Simulation summary

| formula | symmetry | system | functional | remark | result | experiment |
|---|---|---|---|---|---|---|
| KHI2 | I4/mcm | - | LAK | doubtful: it includes the strain energy of another functional's geometry | E_f -1.0 eV/atom | - |
| β-CdC₂O₄ | - | phosphorus incorporated on the carbon sublattice, 1 out of 8 | DFT (PBEsol) | doubtful: two programs disagree under PBEsol | ΔE_sub -0.1 eV | - |
| Cu₅Zn₂Al | I4/mmm, #139 | - | PET-MAD-S 1.6 (machine-learned potential) | - | c44 101.3 GPa; Poisson's ratio (Voigt–Reuss–Hill average) 0.302; longitudinal wave velocity of the polycrystalline aggregate 4.915 km/s; shear sound speed (polycrystalline) 2.618 km/s; ΘD (elastic) 377.6 K | - |
| V₂CAs₂ | R-3m, #166 | two-dimensional structure, 1-layer | vdW-DF-cx | - | D(E) averaged from about 0.2 eV below to about 0.2 eV above EF 0.699 states/eV per atom | - |
| Al₂CO | P-4m2, #115 | neutral oxygen vacancy, 32-atom supercell, referenced to the pure elements | PBEsol+D3 | doubtful: it includes the strain energy of another functional's geometry | ΔEf 6.2 eV | - |
| wolframite-type ScNbO4 | P2/c | Ba substituting for Sc, 1 in 4 | HISS | doubtful | calculated largest eigenvalue gap in the neighborhood of the Fermi level 2.885 eV | undoped ScNbO4 (monoclinic wolframite-type, P2/c): band gap 4.8 eV (powder, UV-vis diffuse reflectance) |
| CsKNaUCl₆ | F-43m, #216 | - | DFT (r2SCAN) | - | largest atomic spin magnetic moment 2.907 μ_B | - |
| Pd₆InBi₂ | - | thin (10-10)-oriented layer, thickness ≈ 13 Å, indices referred to the ordered cell, Ag substituted for the outermost Pd | DFT (PBEsol) | - | workfunction 4.3 eV | - |
| hexagonal delafossite YCuO₂ | - | gold incorporated on the copper sublattice, 1 out of 8 | HSEsol | - | calculated largest eigenvalue gap in the neighborhood of the Fermi level 3.743 eV; calculated gap between the highest occupied and lowest unoccupied levels 3.743 eV | undoped YCuO2 (phase not stated): optical gap 3.5 eV |
| tetragonal Cr₂B | - | tellurium incorporated on the boron sublattice, 1 out of 8 | DFT (r2SCAN) | - | lattice parameter along the a axis 5.262 Å; cell length c 4.332 Å; average distance from the dopant site to its 10 nearest neighbors 2.420 Å; volumetric strain based on volume per atom 8.285 % | - |
| BaMgPdAl | R3m, #160 | - | mBEEF | doubtful: it includes the strain energy of another functional's geometry | E_f -0.5 eV/atom | - |
| Ag₃Al(11-20) | P-6m2, #187 | 4.3 Å thick | DFT (r2SCAN) | doubtful | D(E) averaged from about 0.2 eV below to about 0.2 eV above EF 0.512 states/eV per atom | - |
| PdPtCu₂O₄ | P2/m, #10 | - | DFT (PBEsol) | - | D(E) averaged from about 0.4 eV below to about 0.4 eV above EF 0.775 states/eV per atom; ΔH_mix relative to PtCuO₂ (R-3m) and PdCuO₂ (R-3m) -2.386 meV/atom | - |
| RbZnInAs2 | C2/m | Cu substituting for Zn, 1 in 6 | hybrid DFT (HSE06) | - | calculated largest eigenvalue gap in the neighborhood of the Fermi level 0.792 eV; calculated gap between the highest occupied and lowest unoccupied levels 0.000 eV | - |
| Ag₃ZnIn₈ | Pm-3m, #221 | - | PET-OMat-S (machine-learned potential) | - | V/N 25 Å³/atom | - |
| CsRb₄Br₅ | Immm, #71 | - | hybrid DFT (HSE06) | - | calculated largest eigenvalue gap in the neighborhood of the Fermi level 5.438 eV; calculated gap between the highest occupied and lowest unoccupied levels 5.438 eV | - |